DFT results

orthorhombic barium manganese tetrafluoride (Cmc21, No. 36) by DFT (LDA) → formation energy -3.19 eV atom⁻¹
LiBa4Ga5Se12 (P-421c) by revPBE+D3 → a-axis length 13.526 Å, unit cell dimension c 6.491 Å [measured: a = 13.591, c = 6.515 Å (93 K, diffraction)]